Simulation summary

According to GGA-PBEsol, Cu substituting for Au (9-fold site) in RbAu4In6 [P-6m2] (25% Cu) has a density of electronic states g(E) within roughly 0.4 eV on either side of the Fermi level of 0.334 states/eV per atom.

According to PBE+D3, a (11-20) film of CdZn3S4 (about 8 Å thick (on the ordered crystal's own axes), with Te for the outermost S) has an ionisation energy of 5.87 eV.

According to PBE+D3(BJ), CdCl2 [R-3m] has a formation energy per atom of -1.21 eV per atom. In experiments on it, the formation enthalpy is -391 kJ/mol (298 K, thermochemical tables).

At the rev-vdW-DF2 level, ordered MoSe1.75S0.25 [R3m] shows a calculated band gap of 0.83 eV.

According to Stillinger-Weber (force field), the (010) facet of Hg2ZnTe3 [Imm2] (13.7 Å film) has a surface energy σ of 0.44 J/m².

According to GGA-PBEsol, the (11-20) surface of Ca2N [R-3m] (5.3 Å film) has a vacuum work function of 2.43 eV. As measured, Ca2N (R-3m) has a work function of 3.5 eV (photoemission).

At the GGA-PBE level, the (110) facet of HfTa2Mo2C5 [C2/m] (11.9 Å film) shows an average nearest-neighbor distance of 2.098 Å, a slab thickness d between the centres of the outermost atoms of 11.24 Å and a shortest nearest-neighbor distance of 1.865 Å.

At the WC level, the (11-20) facet of Ga2AlNP2 [P3m1] (5.5 Å film) shows a calculated band gap of 0.50 eV.

According to LDA, the (110) facet of Li3Cd [Fm-3m] (11.6 Å film) has a vacuum work function of 3.05 eV.

According to GGA-PBEsol, Ti2FeNi3O8 [C2/m] has a crystallographic density Dx of 5.313 g/cm^3, an average nearest-neighbor distance of 1.934 Å, a unit-cell parameter a of 10.06 Å, a lattice parameter b of 5.872 Å, a lattice constant c of 5.669 Å and a conventional-cell β of 121.8 °.

According to LDA, a two-dimensional crystal of Bi3SbTe6 [Cm] (3 layers) has a harmonic mean of the directional hole effective masses of 1.436 m₀.

According to GGA-PBEsol, the (110) facet of Sc2CN [P4/mmm] (4.6 Å film) (remark: doubtful: it includes the strain energy of another functional's geometry) has a surface energy σ of 1.40 J/m².

At the PET-OMat-S (machine-learned potential) level, Nb4CN4 [I4/m] shows a formation energy per atom of -0.80 eV per atom.

According to RPBE, the (100) facet of PtNiGeSi [Pmn2_1] (7.0 Å film) (remark: doubtful: it includes the strain energy of another functional's geometry) has a surface energy σ of 1.34 J/m².

At the GGA-PBE level, a neutral Ta vacancy in Ba2AlTaO6 [Fm-3m] (40-atom cell, from the pure elements) (remark: doubtful: it includes the strain energy of another functional's geometry) shows a defect formation energy of 16.39 eV.

At the PET-OMAD-S (machine-learned potential) level, a neutral Si monovacancy (V_Si) (next to 6 Si, 4 Ti and 2 Zr) in ordered Zr0.25Ti0.75Si2 [Amm2] (36-atom cell, from the pure elements) shows a defect formation energy of 1.27 eV.

At the MS2 level, KH2OBrCl2 [Pc] (remark: doubtful: it includes the strain energy of another functional's geometry) shows a formation energy per atom of -1.07 eV per atom.

According to GGA-PBE, Be6MnFeCo2Zn6 [I-42m] has a density of electronic states g(E) within roughly 0.4 eV on either side of the Fermi level of 0.467 states/eV per atom, a spin polarization near the Fermi level of 1.95 % and a largest atomic spin magnetic moment of 1.980 μ_B.

At the r²SCAN level, the (001) facet of ullmannite (NiSbS) (5.9 Å film) shows a surface energy σ of 0.54 J/m².

According to r²SCAN, ordered Sn0.25Ge0.75O2 [C2] has a total (electronic + ionic) dielectric constant of 5.7.

According to r²SCAN, the (111) facet of cubic SrF2 (13.2 Å film) has an ionisation energy of 8.09 eV. Measurements on SrF2 (Fm-3m) find an ionisation energy of 10.96 eV (printed as work function, counted from valence band top).

At the LDA level, the (101) facet of KAlTe2 [I4/mcm] (8.0 Å film) shows an ionisation energy of 4.91 eV.

At the HSEsol level, a neutral As-on-In antisite (next to 1 As and 3 Sb) in In3Ga2As3Sb2 [Cm] (30-atom cell) (remark: doubtful: the k-mesh, or the interpolation on it, may be too coarse) shows a net magnetic moment of the simulation cell (spin only) of 0.497 μ_B and a largest atomic spin magnetic moment of 0.075 μ_B.

At the SevenNet-l3i5 (machine-learned potential) level, a neutral Mg vacancy in InGaMgO4 [R3m] (28-atom cell, from the pure elements) shows a defect formation energy of 8.41 eV.

At the PBE+D2 level, a sheet of InGaS2 [P3m1] (1 layer) shows a calculated band gap of 2.00 eV.

According to LDA, ordered Ge2.5Si0.5N4 [Pm] has a calculated width of the largest electronic gap close to EF of 2.225 eV and a calculated HOMO-LUMO gap of 2.225 eV.

At the GGA-PBE level, the (110) surface of 3C-SiC [F-43m] (15.4 Å film, hydrogen-capped) shows an electron affinity (EA) of 3.40 eV.

According to PET-OMat-S (machine-learned potential), an Al dopant on a Pt site (Al_Pt) in Cs2PtI6 [Fm-3m] (1 in 4) has a ΔE_sub of -1.30 eV.

According to HSE06, zinc-blende HfC [F-43m] has a calculated band gap of 1.02 eV.

According to r²SCAN, a neutral H interstitial (H_i) in ordered InP0.2As0.8 [Cm] (30-atom cell, from the pure elements) (remark: doubtful) has a defect formation energy of 1.34 eV.

At the GGA-PBEsol level, the (11-20) surface of CdAs2O6 [P-31m] (9.8 Å film) shows an electron affinity (EA) of 6.17 eV.

According to LDA, neutral Al on the P site (Al_P) (next to 3 Ga and 1 P) in ordered Ga0.5Al0.5P [R3m] (28-atom cell) has a net magnetic moment of the simulation cell (spin only) of 0.000 μ_B and a largest atomic spin magnetic moment of 0.000 μ_B.